- monoclinic RuO₄ in #15, under biaxial strain of +2% in the (001) plane: evGW0@PBEsol calculated band gap 5.3 eV
- orthorhombic InCr₂MoB₄ in #47: N12 mean atomic volume 10 A^3/atom
- Y6Au4AlGa in Cmmm: r²SCAN+D3(BJ)-ATM mean atomic volume 23 A^3/atom
- tetragonal Sn₃AgAu₄Ca₂ in #115: GGA-PBEsol N(E) within ~0.2 eV of EF 0.445 states/eV per atom
- orthorhombic CuCoRu₂W₄ in #38: DFT-LDA N(E) within ~0.2 eV of EF 0.741 states/eV per atom
- orthorhombic GeSiCSn in #24, uniaxial [010] strain of +2%: HSE06 hybrid DFT calculated minimum direct band gap 1.465 eV, hole eff. mass (directional harmonic avg.) 0.474 m_e, strain energy 3.471 meV/atom, uniaxial stress (+ tensile, − compressive) 3.174 GPa
- tetragonal Ni₃Cu₃Fe in #107: r2SCAN meta-GGA mean atomic volume 11 A^3/atom
- tetragonal AlIn₂Se₄ in #112: r2SCAN meta-GGA ΔEf -0.7 eV per atom
- monoclinic MoSe₂ in #12, at a pressure of 1 GPa: rVV10 calculated band gap 0.0 eV [experimental value: MoSe2 (2H, P63/mmc) at ambient pressure: band gap = 1.09 eV]
- Fe4IrNiSi2 in P-4m2: HSE06 hybrid DFT (remark: doubtful: it includes the strain energy of another functional's geometry) ΔEf -0.3 eV per atom
- C8H6I4 in P-1, at 6 GPa: r²SCAN+D3(BJ) (remark: without LO-TO splitting) highest phonon wavenumber at q = 0 (without LO–TO splitting) 3206 cm-1
- monoclinic Cu₅CoPt₄ in #12: GGA-PBEsol mean atomic volume 13 A^3/atom
- monoclinic PtCaP₆ in #12: TASK calculated minimum direct band gap 1.278 eV
- SnSc2Se2Te2 in C2, C2 order: HSE06 hybrid DFT calculated band gap 1.2 eV
- monoclinic Al₂BNP₂ in #8: r2SCAN meta-GGA ΔEf -0.7 eV per atom
- tetragonal Pt₅Fe in #123, parallel spin configuration: TM N(E) within ~0.4 eV of EF 1.162 states/eV per atom, spin polarization around the Fermi energy -1.92 %, largest local magnetic moment (spin contribution) 2.993 Bohr magnetons